Computed values

At the GGA-PBEsol level, α-Co (space group P6$_{3}$/mmc, #194) (under biaxial strain of +2% in the (0001) plane) shows a V/N of 10.6 A^3/atom. Experiment gives unstrained Co (P63/mmc) a volume of 11.07 Å³/atom (diffraction).

At the GGA-PBEsol level, a two-dimensional crystal of PdTe$_{2}$ (strained +1% along both in-plane axes) shows a minimum optical phonon frequency ω$_{min}$ at the Γ point (imaginary modes negative) of 64.04 1/cm.

At the PBE+D3 level, PbFCl-type BaFI (uniaxial strain ε = +1.6% along [100]) (remark: doubtful) shows a hole effective mass (harmonic mean over directions) of 0.909 mₑ.

At the PBE+D3(BJ) level, ZrSSe (space group P-3m1, #164) shows a V/N of 23.0 A^3/atom.

At the GGA-PBE level, SbFeNi2O6 (space group R3) (+2% biaxial strain in the (0001) plane) shows a lattice constant a of 5.211 Å, a lattice constant c of 13.55 Å, a theoretical density of 6.111 g/cm3, an average nearest-neighbor distance of 1.987 Å, a shortest O–X distance (X in the first shell) of 1.958 Å and a d$_{max}$ from O to its first coordination shell of 2.214 Å.

According to LDA, Fe$_{4}$Co$_{5}$Pt (space group Cmmm, #65) (uniaxial strain ε = +0.5% along [001]) has a DOS within ~0.2 eV of E$_{F}$ of 1.047 states/eV per atom, a near-E$_{F}$ spin polarization of -63.08 % and a largest single-site spin moment (m$_{max}$) of 2.613 μB.

According to revTPSS, NaLiNbS$_{2}$ (space group P3m1, #156) has a DOS within ~0.2 eV of E$_{F}$ of 0.434 states/eV per atom.

According to AM05, AlNbO$_{4}$ (space group P-4m2, #115) has a V/N of 9.7 A^3/atom.